DFT results

Compound, Symmetry, Case, Functional, Result, expt.
V2BeO6, "Ama2, no. 40", -, r²SCAN+U, crystal density 2.62 g/cc; decomposition energy ΔEd (compound minus competing phases) 60 meV per atom, -
ThSi2-type BaGe2, I41/amd, -, r2SCAN, crystal density 5.54 g/cc; decomposition energy ΔEd (compound minus competing phases) 50 meV per atom; Fermi-level density of states 0.36 per eV per atom, "density 5.6 g/cm³ (alpha-ThSi2 type, high-pressure phase, measured density)"
NiLaF7, "P-1, no. 2", -, r2SCAN, atomic volume 11.4 Å³/atom, -
RhBaTe, "P63/mmc, no. 194", -, PBE, atomic volume 29.1 Å³/atom, -
Ge2SiO6, P2/m, -, r²SCAN+rVV10, rigidity modulus 73 GPa; Young's modulus (Y) 174 GPa, -
BeCN2, "Cm, no. 8", -, r²SCAN+rVV10, formation enthalpy -0.53 eV/atom, -
spinel CdLu2Se4, -, -, HSE06, "calculated smallest direct band-gap energy Eg,dir 1.51 eV", -
InYLi2O4, "I-4m2, no. 119", -, DD-r²SCANH with spin-orbit coupling, calculated band gap 5.30 eV, -
NiAs-type magnesium telluride, "P63/mmc, no. 194", -, HSE06, crystal density 4.60 g/cc; decomposition energy ΔEd (compound minus competing phases) 325 meV per atom, "MgTe (wurtzite, P63mc): density 3.85 g/cm³"
indium(III) antimonide (InSb), "Cmcm, no. 63", -, r2SCAN, atomic volume 29.0 Å³/atom, InSb (F-43m): volume 33.85 Å³/atom (diffraction)
KCrF4, Cmc21, -, PBE, crystal density 3.01 g/cc; decomposition energy ΔEd (compound minus competing phases) -18 meV per atom; cohesive energy (E_coh) 4.37 eV/atom, -
U2ONS2, P-4m2, compare: mixture, PBE against the same mixture, formation energy from competing phases (GGA-PBE) 11 meV per atom, -